{"formula": "InB2N3", "sg": "Cm", "xc": "PET-OMAD-S (machine-learned potential)", "enthalpy of formation [eV atom⁻¹]": -0.71}
{"formula": "willemite-II Si3N4", "measured": "Si3N4 (P63): formation enthalpy = -828 kJ/mol (powder, 298.15 K, fluorine combustion calorimetry)", "xc": "PET-OMat-S+D3(BJ) (machine-learned potential)", "enthalpy of formation [eV atom⁻¹]": -1.21}
{"formula": "Na3AuH4O4", "sg": "Cm", "xc": "DFT (PBEsol)", "enthalpy of formation [eV atom⁻¹]": -1.06}
{"formula": "Sn2PbZrO6", "sg": "Fm-3m", "xc": "DFT (PBEsol)", "enthalpy of formation [eV atom⁻¹]": -1.60}
{"formula": "WC-type NbN", "sg": "P-6m2", "measured": "NbN (phase not stated): formation enthalpy = -59 kcal/mol (298 K)", "xc": "DFT (r2SCAN)", "enthalpy of formation [eV atom⁻¹]": -1.35}
{"formula": "In2NBr", "sg": "R3m", "xc": "r2SCAN+D3(BJ)", "remark": "doubtful: it includes the strain energy of another functional's geometry", "enthalpy of formation [eV atom⁻¹]": -0.19}
{"formula": "Al3P2As", "sg": "P3m1", "xc": "DFT (r2SCAN)", "remark": "doubtful: it includes the strain energy of another functional's geometry", "enthalpy of formation [eV atom⁻¹]": -0.71}
{"formula": "SnSiO4", "sg": "I41md", "xc": "DFT (PBEsol)", "enthalpy of formation [eV atom⁻¹]": -2.13}
{"formula": "LaAgAu", "sg": "P-6m2", "xc": "vdW-DF", "enthalpy of formation [eV atom⁻¹]": -0.60}
{"formula": "Au3InGe4", "sg": "P-3m1", "xc": "LAK", "remark": "doubtful: it includes the strain energy of another functional's geometry", "enthalpy of formation [eV atom⁻¹]": 0.25}
{"formula": "InSbSe3", "sg": "R3m", "xc": "DFT-LDA", "enthalpy of formation [eV atom⁻¹]": -0.38}
{"formula": "LaRh2InBi", "sg": "I4mm", "xc": "DFT (PBEsol)", "enthalpy of formation [eV atom⁻¹]": -0.44}
{"formula": "CoNiSe2", "sg": "P-3m1", "xc": "DFT (PBEsol)", "enthalpy of formation [eV atom⁻¹]": -0.26}
{"formula": "zinc-blende InBi", "xc": "DFT (r2SCAN)", "enthalpy of formation [eV atom⁻¹]": -0.08}
{"formula": "Cd2SSe", "sg": "P4/mmm", "case": "initial symmetry Pmm2", "xc": "TPSS", "enthalpy of formation [eV atom⁻¹]": -0.51}
{"formula": "V3Mn3Sn2", "sg": "Amm2", "xc": "SevenNet-l3i5 (machine-learned potential)", "enthalpy of formation [eV atom⁻¹]": -0.05}
{"formula": "Sc2In2As3N", "sg": "I4/mmm", "xc": "DFT (r2SCAN)", "enthalpy of formation [eV atom⁻¹]": -0.68}
{"formula": "PbAl2Te4", "sg": "I422", "xc": "revPBE", "enthalpy of formation [eV atom⁻¹]": -0.43}
{"formula": "TaTiC2", "sg": "P4/mmm", "xc": "revPBE", "enthalpy of formation [eV atom⁻¹]": -0.83}
{"formula": "ZnSiSe3", "sg": "Cm", "xc": "DFT-LDA", "remark": "doubtful: it includes the strain energy of another functional's geometry", "enthalpy of formation [eV atom⁻¹]": -0.33}
{"formula": "A15 Zr3Sn", "xc": "SevenNet-0 (machine-learned potential)", "enthalpy of formation [eV atom⁻¹]": -0.36}
{"formula": "MgAl2O4", "sg": "R3m", "measured": "MgAl2O4 (Fd-3m): formation enthalpy = -2299.1 kJ/mol (298.15 K, oxide melt solution calorimetry)", "xc": "DFT (PBEsol)", "enthalpy of formation [eV atom⁻¹]": -3.04}
{"formula": "ZrNb2CN2", "sg": "P3m1", "xc": "AM05", "remark": "doubtful: it includes the strain energy of another functional's geometry", "enthalpy of formation [eV atom⁻¹]": -1.26}
{"formula": "Ta3Ti", "sg": "Cmmm", "xc": "PET-MAD-S 1.6 (machine-learned potential)", "enthalpy of formation [eV atom⁻¹]": 0.03}
{"formula": "SrPbHf2O6", "sg": "I4mm", "xc": "DFT (PBE)", "remark": "doubtful", "enthalpy of formation [eV atom⁻¹]": -2.98}
{"formula": "BaAl2SnO6", "sg": "R3", "xc": "SCAN", "remark": "doubtful: it includes the strain energy of another functional's geometry", "enthalpy of formation [eV atom⁻¹]": -2.70}
{"formula": "MnFe2Ni9", "sg": "P-3m1", "xc": "DFT (PBE)", "enthalpy of formation [eV atom⁻¹]": -0.10}
{"formula": "Fe4Co3Pt", "sg": "P4/mmm", "xc": "RPBE", "remark": "doubtful: it includes the strain energy of another functional's geometry", "enthalpy of formation [eV atom⁻¹]": -0.07}
{"formula": "Cu3Si4O12", "sg": "Im-3", "xc": "SevenNet-l3i5 (machine-learned potential)", "enthalpy of formation [eV atom⁻¹]": -1.71}
{"formula": "Ga3Al5N8", "sg": "Pm", "xc": "DFT (PBEsol)", "enthalpy of formation [eV atom⁻¹]": -1.14}
{"formula": "Sn2Al5", "sg": "I4/mmm", "xc": "SevenNet-l3i5 (machine-learned potential)", "enthalpy of formation [eV atom⁻¹]": 0.09}
{"formula": "ScInN2", "sg": "P-3m1", "xc": "DFT (PBEsol)", "enthalpy of formation [eV atom⁻¹]": -0.93}